Crystal, Symmetry, System, Theory, Magnetic moment per atom [Bohr magnetons per atom], measured
Gd2OSe2, Pnma, -, LDA, 2.80, -
Ni4Pt2FeCo, Pmmm, "(001) plane strained biaxially by +1.6%, remaining dimensions unchanged", LDA, 0.97, -
TaNi3, I4/mmm, on the lattice of TaPd3, PW91, 0.00, -
Fe2Hf, Fd-3m, -, r2SCAN, 1.18, "saturation moment per atom = 1.12 μB (4.2 K, saturation magnetization)"
FeAlNi2, P4/mmm, -1.5% strain applied along the [001] axis, PBE, 0.84, -
TaVLiO4, P4322, -, PBE+U, 0.00, -
VTiO4, P21/c, -1.6% strain applied along the [100] axis, LDA, 0.16, -
YEuN2, P-6m2, at 5 GPa, HSE06+D3(BJ), 1.50, -